First-principles data

At the PBE+D3 level, HgPbSe2 (R3m) shows a bulk modulus of 25 GPa. According to PBE, TiSiC2 (P63mc) (-2% biaxial strain in the (0001) plane) has a mean electron effective mass of 0.39 electron masses. According to r²SCAN, Ca2YNbO6 (Cc) has a volume of 14.7 Å³ per atom. At the PBE level, Zn3Mg2O5 (Imm2) (uniaxial [100] strain of -3%) shows a mean electron effective mass of 0.24 electron masses. At the PBEsol level, Mg6AuSb (Amm2) (on the lattice of Mg6CuSb) shows a density of states within about 0.2 eV of the Fermi level of 0.328 states/eV per atom. According to PBE, Sc6InSnC2 (Fm-3m) (-2% uniaxial strain along [110]) has a density of states within about 0.2 eV of the Fermi level of 0.353 states/eV per atom, an energy relative to the unstrained cell of 4.824 meV/atom and a uniaxial stress, positive in tension of -4.079 GPa. At the HSE06@PBE level, WNa2O4 (Fd-3m) ((001) plane strained biaxially by +1.6%) shows a computed smallest direct gap of 6.391 eV. At the PBE+D3(BJ) level, ReMo3S8 (Imm2) (uniaxial [100] strain of +0.75%) shows a longest distance from Mo to its first shell of neighbours of 2.434 Å and a mean transverse strain of -0.176 %. At the PBEsol level, CrTiSr2O6 (P4/mmm) shows a formation energy of -2.89 eV per atom. According to PBE, GaBAs2 (R3m) (at 6 GPa) has a volume of 17.7 Å³ per atom. According to PBEsol, BiK2SbTe4 (C2/m) (remark: doubtful) has a hole mass (harmonic mean over directions) of 0.768 m_e. At the PBE level, CoW4Hf9 (P63/mmc) shows a formation energy of -0.14 eV per atom. At the MACE-MPA-0 (machine-learned potential) level, MoZrSi (P-62m) shows a volume of 16.8 Å³ per atom. At the HSE06@PBE level, Al3GaP2As2 (Pm) (uniaxial [001] strain of +2.4%) shows a computed smallest direct gap of 1.935 eV. According to PBEsol, VHf3C4 (Pm-3m) has a bulk modulus of 260 GPa. According to revTPSS, Nb2Ta2CN3 (P4/mmm) (under 6 GPa pressure) has a computed band gap of 0.00 eV. According to optB88-vdW, Ge3S2Se (P-3m1) has a bulk modulus of 62 GPa. According to GFN1-xTB (tight binding), Cu4ICl3 (P-43m) (-3% equibiaxial strain in (111), other strain components zero) (remark: without LO-TO splitting) has a highest zone-center phonon frequency of 268 cm⁻¹. According to PBEsol, Y3Ga2ScN6 (C2/m) (remark: without LO-TO splitting) has a highest zone-center phonon frequency of 600 cm⁻¹. At the PBEsol level, TiSi2O6 (C2) shows a computed smallest direct gap of 4.322 eV. At the LDA level, Ni2CoRuSi8 (P2/m) ((001) plane strained biaxially by -3%) shows a volume of 12.6 Å³ per atom. According to PBEsol, MnB4 (Immm) (AFM, alternating (001) planes) has a volume of 7.2 Å³ per atom. In experiments on MnB4 (C2/m), the volume is 7.33 Å³/atom (diffraction). At the PBE level, Mo2Ta (I4/mmm) shows a formation energy of -0.17 eV per atom. According to PBE, AlInP2 (P3m1) (constrained to the GaAlP2 lattice) has a static dielectric constant of 10.9. According to PBEsol, MnCsI3 (P63/mmc) (+3.6% shear deformation between [1-100] and [0001]) has a largest spin moment on one atom of 4.318 μB. Measurements on unstrained MnCsI3 (P63/mmc) find an ordered moment of 3.7 μB (for Mn, at a low temperature, by neutron scattering). At the r²SCAN+rVV10 level, NbMo2TiS8 (P3m1) shows a density of states within about 0.4 eV of the Fermi level of 0.279 states/eV per atom. According to PET-OMAD-S+D3(BJ) (machine-learned potential), AlSc2YN4 (Cmme) has a bulk modulus of 204 GPa. According to RPBE, a freestanding sheet of V2SiO2 has a computed band gap of 0.00 eV. At the GFN1-xTB (tight binding) level, AlGa3N4 (P3m1) (remark: without LO-TO splitting) shows a highest zone-center phonon frequency of 521 cm⁻¹. According to LDA, Co3Ni2Si10 (R-3m) (-4.5% biaxial strain in the (11-20) plane, other dimensions held) has a mean distance to the nearest neighbour of 2.192 Å, a shortest distance from Si to its first shell of neighbours of 2.170 Å and a longest distance from Si to its first shell of neighbours of 2.596 Å. According to PBEsol, awaruite (FeNi3) has a density of states within about 0.2 eV of the Fermi level of 0.757 states/eV per atom, a spin polarisation near the Fermi level of -58.88 % and a largest spin moment on one atom of 2.828 μB. Measurements on it find an ordered moment of 2.97 μB (Cu3Au type, for Fe, ordered, neutron diffraction). According to revPBE, SnAuNi2 (F-43m) has a formation energy of 0.05 eV per atom.